Simulation summary

NaCr₂O₄ in P2₁/m, No. 11
functional: r²SCAN+rVV10
remark: the magnetic order is undecided
magnetic moment: 0.7 μB per atom

LaGdIr6B4 in P6/mmm
functional: r2SCAN
formation energy: -0.7 eV per atom

KCuSe in P6₃/mmc, No. 194
functional: mBJ
theoretical excess of the least direct gap over the band gap in mBJ: 0.00 eV

perovskite NaVF₃
functional: r²SCAN+U
largest altermagnetic splitting: 0.01 eV
mean altermagnetic splitting: 0.001 eV
lead of the best altermagnetic order over the best other: 0.2 meV per magnetic atom

NaLiSb2O6 in C2/m
functional: HSE06
volume: 14 Å³ per atom

Sr₃Co₂Te₂O₁₂ in P1, No. 1
functional: r²SCAN+rVV10
magnetic moment: 0.0 μB per atom

CaAc₂Sb₄ in P4̄m2, No. 115
functional: PBE
density: 6.49 g/cm³
energy above competing phases: 69 meV/atom
cohesive energy: 3.76 eV/atom
states at Fermi level: 0.29 per eV per atom

LaYCoAlO₆ in P1̄, No. 2, ISPIN = 1
functional: r²SCAN+U
formation energy: -3.1 eV per atom

KAcF₄ in P6̄, No. 174
functional: G0W0 from r²SCAN
least direct gap by G0W0 from r2SCAN: 10.72 eV
excess of the least direct gap over the band gap by G0W0 from r2SCAN: 0.02 eV

MgSnSe3 in P42/mnm
functional: HSE06
theoretical least direct gap: 1.99 eV

RbNiCrF₆ in P4₂/mmc, No. 131
functional: r2SCAN
volume: 14 Å³ per atom

NdMnReO₆ in Pc, No. 7
functional: r²SCAN+U
remark: 4f levels left out
theoretical band gap: 1.2 eV

TmIrPtB in P3₂12, No. 153
functional: PBE
density: 14.89 g/cm³
states at Fermi level: 0.58 per eV per atom

hexagonal lithium peroxide
functional: r²SCAN+U
volume: 8 Å³ per atom
measured: volume 8.37 Å³/atom (diffraction)

KTaCl6 in P312
functional: r2SCAN
density: 2.79 g/cm³
energy above competing phases: 24 meV/atom
cohesive energy: 3.85 eV/atom

GePN₃ in Cc, No. 9
functional: r2SCAN
density: 4.03 g/cm³
cohesive energy: 4.60 eV/atom

demicheleite-(I) (bismuth sulfoiodide) in Pnma, No. 62
functional: vdW-DF3-opt2
theoretical band gap: 1.6 eV
measured: optical gap 1.56 eV (light polarised E parallel to c)

ScZr₂Cl₇ in P312, No. 149
functional: r²SCAN+rVV10
magnetic moment: 0.0 μB per atom

LiCaF₃ in C222₁, No. 20
functional: r²SCAN0
theoretical band gap: 10.6 eV

Ag2ThF6 in P-62m
functional: HSE06
theoretical band gap: 4.5 eV

SnSeS in P6₃mc, No. 186
functional: r²SCAN+rVV10
theoretical band gap: 1.0 eV
measured: SnSeS (alloy, P-3m1): band gap 1.59 eV (nanostructure, diffuse reflectance)

BP₃ in R3̄m, No. 166
functional: r2SCAN
density: 2.41 g/cm³
energy above competing phases: 360 meV/atom
cohesive energy: 3.97 eV/atom
states at Fermi level: 0.17 per eV per atom

U₂NiSi₃ in Fmmm, No. 69
functional: r2SCAN
density: 9.15 g/cm³
energy above competing phases: 14 meV/atom
cohesive energy: 5.50 eV/atom
states at Fermi level: 0.74 per eV per atom

SrAc₂O₄ in R3m, No. 160
functional: r2SCAN
magnetic moment: 0.0 μB per atom